Calculated properties

At the PET-MAD-S 1.6 (machine-learned potential) level, FN2Rb2 (C2/m) shows a V/N of 21 A^3/atom.

According to r2SCAN meta-GGA, AgSrZn (Imm2) has a V/N of 25 A^3/atom.

According to HSE06 hybrid DFT, LiAgIn2Se3S (P1) has a V/N of 26 A^3/atom.

According to SCAN, AgAl6Cu (Fm-3m) has a V/N of 16 A^3/atom.

At the DFT (PBEsol) level, As2Ca2O7 (P-1) shows a V/N of 13 A^3/atom.

At the SevenNet-l3i5 (machine-learned potential) level, C2CuNa (P4/mmm) shows a V/N of 17 A^3/atom.

When unstrained Sb2Se3 (Pnma) is measured, the volume is 27.09 Å³/atom (diffraction). At the SevenNet-0+D3(BJ) (machine-learned potential) level, orthorhombic Sb2Se3 (Pnma) (-1% biaxial strain in the (010) plane) shows a V/N of 26 A^3/atom.

According to DFT (PBEsol), C2Mg (C2/m) has a V/N of 12 A^3/atom.

According to r2SCAN meta-GGA, SSe2Sr3 (P-3m1) (at 1 GPa) has a V/N of 29 A^3/atom.

According to DFT (PBEsol), Ag2GaSScSe3 (P1) has a V/N of 24 A^3/atom.

According to r2SCAN meta-GGA, AsIn3S2 (Immm) has a V/N of 23 A^3/atom.

According to SG4, Al2Cu2Hf2NiRh (P-4m2) has a V/N of 14 A^3/atom.

At the PET-OMat-S (machine-learned potential) level, Mo2Si8VW (P4/mmm) shows a V/N of 13 A^3/atom.

At the r²SCAN+D3(BJ)-ATM level, AlNaP2S3Se3 (P1) shows a V/N of 23 A^3/atom.

At the r2SCAN meta-GGA level, Sr2Si3Al (P-6m2) shows a V/N of 24 A^3/atom.

Measurements on unstrained Al2O4Zn (Fd-3m) find a volume of 9.44 Å³/atom (diffraction). At the DFT (PBEsol) level, gahnite (Al2O4Zn) (-1.5% biaxial strain in the (001) plane) shows a V/N of 9 A^3/atom.

At the SevenNet-l3i5 (machine-learned potential) level, Hf3RhCu2 (P4/mmm) shows a V/N of 17 A^3/atom.

According to DFT-LDA, Ca5MgSSe5 (Cm) has a V/N of 23 A^3/atom.

At the DFT (PBEsol) level, ordered IrSi1.5Ge0.5 (Pm) shows a V/N of 16 A^3/atom.

According to r2SCAN meta-GGA, Na4ZnP2 (R-3m) has a V/N of 25 A^3/atom.

At the DFT-LDA level, Ag2HgS2SiTe2 (Fmm2) shows a V/N of 25 A^3/atom.

At the rVV10 level, NOSe2 (P-1) shows a V/N of 19 A^3/atom.

In the lab, unstrained AlN (P63mc) shows a volume of 10.43 Å³/atom (diffraction). At the MEAM (force field) level, AlN (F-43m) (-3% biaxial strain in the (001) plane) shows a V/N of 10 A^3/atom.

At the DFT (PBEsol) level, AlCoSi (P21/m) shows a V/N of 13 A^3/atom.